BiMgZnVO6 in Ama2 by HSEsol -> calculated bandgap 4.49 eV
ordered Hf0.5Zr0.5O2 in P212121 by DFT (r2SCAN) -> ρ 7.91 g cm⁻³, energy relative to the most stable decomposition products 10 meV atom⁻¹, cohesive energy (E_coh) 7.66 eV per atom
chalcopyrite lithium gallium telluride in I-42d by r2SCAN+rVV10 -> modulus of elasticity in shear 14 GPa, tensile modulus 37 GPa
Ag23InBAs7S32 in Cm by r2SCANh -> calculated bandgap 1.25 eV
Co2MnN3 in Imm2, (010) surface by RPBE -> H adsorption energy (RPBE) -0.24 eV, ΔE_ads(OH) at the RPBE level 0.61 eV, E_ads(H) − E_ads(OH) (RPBE) -0.84 eV
Sn2Ni30Hf8C in P4/mmm, no spin by DFT (r2SCAN) -> ρ 11.11 g cm⁻³, cohesive energy (E_coh) 5.33 eV per atom, D(EF) 0.24 per eV per atom
Lu4Te5 in P-1 by DFT (r2SCAN) -> bulk modulus 51 GPa
Li9N2Br3 in R-3c by DFT (r2SCAN) -> formation energy -0.86 eV per atom
manganese mononitride in R-3c by DFT (r2SCAN) -> magnetic moment per atom 0.00 Bohr magnetons per atom
Ga2Cd3S6 in Fdd2, phosphorus replacing sulfur (PS) by the study of a defect (r2SCAN, along one configuration coordinate) -> room-temperature linewidth of the acceptor emission band 0.41 eV, total Huang-Rhys (HR) factor of the defect centre 29.4
NiFeSb6 in C2/m by DFT (r2SCAN) -> V/N 23.5 Å^3/atom
Sr3AlO4F in I4/mcm by PBEsol, at the ground state's structure -> estimated EC − E_5d(Ce³⁺) 0.76 eV
Pd14GdNaS16 (101) surface in C2 by DFT (r2SCAN) -> γ_surf 0.94 J/m2
V2OF8 in Cc by r2SCAN+U+rVV10 -> calculated bandgap 2.45 eV
CaYAlTiO6 in Pc, (100) surface by DFT (r2SCAN) -> γ_surf 1.52 J/m2
Sc2AsS (001) surface in P4/nmm by DFT (r2SCAN) -> γ_surf 0.66 J/m2
Zr3O in Imma by DFT (r2SCAN) -> modulus of elasticity in shear 82 GPa, tensile modulus 205 GPa
triiron silicide in Pm-3n by DFT (r2SCAN) -> V/N 11.7 Å^3/atom; vs measured: Fe3Si (Fm-3m): volume = 11.24 Å³/atom (diffraction)
LiBaPd in Pnma, (001) surface by DFT (r2SCAN) -> vacuum work function 2.15 eV
AlW3Hf2 (01-15) surface in R-3m by DFT (r2SCAN) -> γ_surf 2.53 J/m2
Zn2Y11SrS10 in P21/m by DFT (r2SCAN) -> γ (most stable face and termination) 0.71 J/m2, work function of the most stable termination of the lowest-energy surface 2.68 eV
NiPrSb (310) surface in F-43m, no spin by r2SCAN+rVV10 -> γ_surf 1.39 J/m2
W4V2O17 in P1 by DFT (r2SCAN) -> formation energy -2.34 eV per atom
Mo2Ti2N3 in Cmmm by DFT (PBEsol) -> ρ 7.50 g cm⁻³, energy relative to the most stable decomposition products 110 meV atom⁻¹, D(EF) 0.52 per eV per atom